Computed values

Compound & Space group & Case & Theory & Remark & Highest Γ-point phonon frequency [cm⁻¹] & measured \\
\hline
fluorite CaF₂ & - & [001] axis strained by +1%, remaining dimensions unchanged & PBE & without LO-TO splitting & 306 & unstrained CaF2 (fluorite, Fm-3m): highest zone-centre phonon 323 cm⁻¹ (single crystal, 300 K, Raman spectroscopy) \\
In2PAs & P-4m2 & +1.2% shear strain between [110] and [001] & PBEsol & without LO-TO splitting & 299 & - \\
MnFePtNi9 & P3m1 & - & PET-OMat-S (machine-learned potential) & without LO-TO splitting & 280 & - \\
BaO₂ & I4/mmm, #139 & lattice fixed to that of SrO₂ & r2SCAN+rVV10 & without LO-TO splitting & 933 & unstrained BaO2 (I4/mmm): highest zone-centre phonon 843 cm⁻¹ (powder, Raman) \\
MnZnS₂ & R3m, #160 & - & SevenNet-0 (machine-learned potential) & not the ground state; without LO-TO splitting & 299 & - \\
PbSnCl6 & R3 & - & PET-OMat-S+D3(BJ) (machine-learned potential) & without LO-TO splitting & 286 & - \\
Zr₂HfPb₃O₉ & Cmmm, #65 & - & MACE-MPA-0 (machine-learned potential) & without LO-TO splitting & 777 & - \\
ordered Ta₀.₅Nb₀.₅P & Imm2, #44 & - & PBEsol & without LO-TO splitting & 405 & - \\
ScSbSe₂Te & - & 2D sheet, in-plane strain: +0.5%, biaxial & PET-OMat-S+D3(BJ) (machine-learned potential) & without LO-TO splitting & 266 & - \\
zinc-blende CdTe & F-43m & at 1 GPa & PBEsol & without LO-TO splitting & 147 & CdTe (F-43m) at ambient pressure: highest zone-centre phonon 141 cm⁻¹ (Raman scattering) \\
Bi3Te2S & P-3m1 & -2.4% biaxial strain in the (0001) plane, other dimensions held & PBE+D3(BJ) & without LO-TO splitting & 226 & - \\
ordered Hg₀.₅Cd₀.₅Se & P3m1, #156 & - & r2SCAN & without LO-TO splitting & 180 & - \\
CuIn & Pm3̄m, #221 & - & PBEsol & without LO-TO splitting & 131 & - \\
InScLi₂O₄ & I4̄m2, #119 & - & PBE & without LO-TO splitting & 563 & - \\
NbTaK₂O₆ & Pm, #6 & (001) biaxial strain, ε = -2.25% & PET-MAD-S 1.6 (machine-learned potential) & without LO-TO splitting & 813 & - \\
NaMoS3 & Pm-3m & - & LDA & without LO-TO splitting & 374 & - \\
zinc-blende BP & F4̄3m, #216 & - & LDA & without LO-TO splitting & 820 & highest zone-centre phonon 794 cm⁻¹ (zinc blende, 300 K, Raman scattering) \\
BaSrRu2O6 & Fm-3m & - & MACE-MPA-0 (machine-learned potential) & without LO-TO splitting & 609 & - \\
ordered CdSe₀.₅Te₀.₅ & P3m1, #156 & - & LAK & without LO-TO splitting & 176 & - \\
HfSrSb₂Te₂ & P4mm, #99 & (100) biaxial strain, ε = -1.5% & PBEsol & without LO-TO splitting & 158 & - \\
Sc3InN4 & Cmmm & +2.4% biaxial strain in the (001) plane, other dimensions held & PBEsol & without LO-TO splitting & 582 & - \\
ordered Ge₀.₁₂₅Si₀.₈₇₅ & P4̄m2, #115 & (001) biaxial strain, ε = -1% & PET-MAD-S 1.6 (machine-learned potential) & without LO-TO splitting & 509 & - \\
ordered Ta₀.₅Nb₀.₅O₂ & Cmmm, #65 & - & PBEsol & without LO-TO splitting & 678 & - \\
ordered WS₀.₅Se₁.₅ & P6̄m2, #187 & - & PBE+D3(BJ) & without LO-TO splitting & 413 & - \\